Calculated properties

YCrB2O6 [R-3] was studied in r²SCAN+U (remark: the magnetic order is undecided), where its site magnetic moment (max.) equals 2.48 μ_B, its magnetisation μ0M equals 0.34 T and its energy by which FM order is favored over the best competing order equals 0.0 meV per magnetic atom.
Within DFT (r2SCAN), Co6Hf2B [Fm-3m] is found to have a site magnetic moment (max.) of 0.70 μ_B, a magnetisation μ0M of 0.32 T, an abs((N_↑ − N_↓)/(N_↑ + N_↓)) at EF of 88 % and an energy by which FM order is favored over the best competing order of 53 meV per magnetic atom.
L12-ordered PtFe3 was studied in DFT (r2SCAN), where its site magnetic moment (max.) equals 3.11 μ_B, its magnetisation μ0M equals 2.08 T, its abs((N_↑ − N_↓)/(N_↑ + N_↓)) at EF equals 77 % and its energy by which FM order is favored over the best competing order equals 118 meV per magnetic atom. As measured, it has an ordered moment of 2.7 μB (for Fe) and a saturation moment per atom of 2.24 μB (Cu3Au type, 0 K, ordered state).
LiMn(PO4)(OH) [P-1] was studied in DFT (r2SCAN), where its site magnetic moment (max.) equals 3.33 μ_B, its magnetisation μ0M equals 0.00 T and its energy by which FM order is favored over the best competing order equals -5 meV per magnetic atom.